{"compound": "CsTi3InSn4", "space_group": "P6/mmm", "method": "r²SCAN+rVV10", "shear elastic modulus [GPa]": 43, "Young modulus [GPa]": 107}
{"compound": "Ti2CoS4", "space_group": "P-3m1, #164", "method": "r²SCAN", "incompressibility [GPa]": 70}
{"compound": "Zr6ZnN4", "space_group": "Cmcm, #63", "method": "r²SCAN", "density [g/cm3]": 7.07, "formation energy with respect to competing phases [meV atom⁻¹]": 18, "energy of cohesion [eV atom⁻¹]": 6.49, "density of states at the Fermi energy [per eV per atom]": 0.34}
{"compound": "Zr5Pb6Se16", "space_group": "C2/m, #12", "method": "rev-vdW-DF2", "density [g/cm3]": 6.68, "formation energy with respect to competing phases [meV atom⁻¹]": 34, "density of states at the Fermi energy [per eV per atom]": 0.23}
{"compound": "ZnZr5ScSb", "space_group": "Immm, #71", "method": "r²SCAN", "net spin moment [Bohr magnetons per atom]": 0.00}
{"compound": "In2Ti7B12", "space_group": "Immm, #71", "method": "PBEsol", "net spin moment [Bohr magnetons per atom]": 0.00}
{"compound": "Zn3Sr3Te2O12", "space_group": "Ia-3d, #230", "method": "HSE06", "calculated energy band gap [eV]": 4.14}
{"compound": "NaLiS", "space_group": "Pnma", "method": "r²SCAN", "volume [Å^3/atom]": 17.0}
{"compound": "AgRhMg2Sb2", "space_group": "P-4m2, #115", "method": "HSE06", "calculated energy band gap [eV]": 0.00}
{"compound": "TiSr2GeO6", "space_group": "Fm-3m, #225", "system": "substitutional sodium on the strontium site (Na(Sr))", "method": "r²SCAN, against HSE06's band edges", "E_C − E_D [eV]": 4.14, "acceptor transition level of the dopant relative to the valence-band maximum [eV]": 0.35, "energy separation between the deepest defect level and the nearest band edge [eV]": 0.35}
{"compound": "Zr14N19", "space_group": "C2/m, #12", "method": "r²SCAN", "remark": "the magnetic order is undecided", "net spin moment [Bohr magnetons per atom]": 0.01}
{"compound": "defect chalcopyrite In2CdTe4", "method": "r²SCAN", "optical dielectric constant calculated with r2SCAN": 8.45}
{"compound": "NiCu2Te2", "space_group": "P21/m, #11", "method": "r²SCAN", "shear elastic modulus [GPa]": 25, "Young modulus [GPa]": 66}
{"compound": "PdNi3Si4", "space_group": "P21/m, #11", "method": "r²SCAN", "formation energy from the elements [eV atom⁻¹]": -0.46}
{"compound": "orthorhombic CuGeO3", "space_group": "Pmma", "system": "compare: mixture", "method": "LDA", "LDA equilibrium volume [Å^3/atom]": 11.37, "formation energy in the local density approximation [eV atom⁻¹]": -1.409, "highest LDA on-site magnetic moment [μ_B]": 0.51, "measured": "volume 11.98 Å³/atom (diffraction)"}
{"compound": "YMnTi2O6", "space_group": "P42/nmc", "method": "r²SCAN", "shear elastic modulus [GPa]": 88, "Young modulus [GPa]": 232}